DFT results

Within vdW-DF, PbF2 (Fm-3m) (remark: doubtful) is found to have a directionally averaged hole effective mass (harmonic mean) of 2.696 m0. A 2D slab of TlI was studied in DFT (LDA), where its conduction band minimum below the vacuum level equals 2.84 eV. LiAg2 (P2/m) was studied in DFT (LDA) (remark: without LO-TO splitting), where its top zone-centre optical mode equals 380 cm⁻¹. Within DFT (LDA), ScIn4GaN6 (P3m1) (+1.5% biaxial strain in the (0001) plane, other dimensions held) is found to have an avg. NN distance rNN of 2.089 angstrom, a smallest first-neighbour distance of indium of 2.141 angstrom and a distance from In to its farthest first-shell neighbor of 2.188 angstrom. Experiment gives AlN (F-43m) a highest zone-centre phonon of 646 cm⁻¹ (film, infrared spectroscopic ellipsometry). AlN (#216) (+1% equibiaxial strain in (111)) was studied in DFT (PBE) (remark: without LO-TO splitting), where its top zone-centre optical mode equals 628 cm⁻¹. Within DFT (PBE), NbWO4 (#31) (+3.6% (001) biaxial strain, out-of-plane dimension fixed) is found to have an avg. NN distance rNN of 2.045 angstrom, a smallest first-neighbour distance of oxygen of 2.019 angstrom and a distance from O to its farthest first-shell neighbor of 2.140 angstrom. W2NbCrN4 (P3m1) (-1% biaxial strain in the (0001) plane) was studied in DFT (PBEsol), where its DOS within ~0.4 eV of EF equals 0.459 states/eV per atom, its E_strained − E_unstrained equals 4.647 meV/atom and its average in-plane stress (tensile positive) equals -7.922 GPa. Within DFT (r2SCAN), Sc3InN4 (#221) is found to have a calculated lowest direct bandgap of 1.119 eV.